H2Te2O3F4 (Fdd2): theory against experiment

### Volume
| source | value | notes |
|---|---|---|
| r2SCAN+rVV10 | 12.69 Å³/atom | calculated |
| lab | 13.14 Å³/atom | diffraction |
| lab | 13.17 Å³/atom | diffraction |